DFT results

When Ta$_{3}$Nb$_{2}$C$_{5}$ (No. 12) (under biaxial strain of -1.2% in the (010) plane) is calculated with GGA-PBEsol, the distance from tantalum to the furthest atom in its first coordination sphere is 2.217 angstrom and the ε$_{zz}$ (z normal to the (010) plane) is 0.799 %.
We ran r2SCAN+rVV10 on NbSnO$_{4}$ (No. 65) (P = 3 GPa) and found that its density of electronic states g(E) within roughly 0.2 eV on either side of the Fermi level is 0.235 states/eV per atom.
When luzonite Ga$_{3}$AlAs$_{4}$ (No. 215) (under biaxial strain of -1.2% in the (001) plane) is calculated with r²SCAN, the average volume per atom is 22.6 Å³ per atom.
In the lab, BN (hexagonal (layered), P63/mmc) shows a smallest direct gap of 6.42 eV (film, 300 K, photocurrent excitation spectroscopy). We ran GW (G0W0 from LDA) on w-BN and found that its computed lowest direct bandgap is 10.25 eV.
In experiments on Zn0.75Mg0.25S (alloy, P63mc), the band gap is 3.95 eV (film, 300 K, optical transmission). When MgZn3S4 (P3m1) (on the lattice of CdZn3S4) is calculated with GGA-PBEsol, the computed band gap is 2.14 eV.
We ran PET-MAD-S 1.6 (machine-learned potential) on Bi3AlIn2 (P3m1) (remark: without LO-TO splitting) and found that its highest-frequency Γ mode without LO–TO splitting is 280 cm-1.
When BP (F-43m) is measured, the band gap is 2.0 eV (298 K). We ran GFN1-xTB (tight binding) on BP (No. 42) and found that its computed band gap is 0.41 eV.
When Si$_{2}$GeSn (No. 115) (uniaxial [110] strain of +1.6%) is calculated with GGA-PBE (remark: doubtful: the gap is so narrow that the bands may be crossed or inverted), the computed lowest direct bandgap is 0.080 eV.
We ran PW91 on a sheet of CdO and found that its work function is 4.56 eV.
As measured, CsO4Cl (F-43m) has a volume of 21.01 Å³/atom (diffraction). When cubic CsO$_{4}$Cl is calculated with GGA-PBE, the average volume per atom is 22.0 Å³ per atom.
We ran r²SCAN on CoNiTi2O6 (R3) (+2.4% uniaxial strain along [0001]) (remark: not the ground state) and found that its magnetization M is 0.50 μB per atom.
When HfSn3O8 (P-4m2) is calculated with GGA-PBEsol (remark: doubtful: it includes the strain energy of another functional's geometry), the ΔE$_{f}$ is -2.16 eV per atom.
When Ti2TaVC4 (C2/m) (-4.5% biaxial strain in the (001) plane, other dimensions held) is calculated with GGA-PBE, the density of electronic states g(E) within roughly 0.2 eV on either side of the Fermi level is 0.324 states/eV per atom.
We ran GGA-PBE on TiNbMo$_{2}$ (No. 44) (under biaxial strain of -0.75% in the (001) plane) and found that its computed band gap is 0.00 eV.
When γ-CsSnBr$_{3}$ is calculated with LAK, the average volume per atom is 38.1 Å³ per atom.
We ran r²SCAN on HfRhGe (No. 189) (under biaxial strain of -3% in the (0001) plane, other dimensions fixed) (remark: doubtful) and found that its strain energy is 42.91 meV atom⁻¹.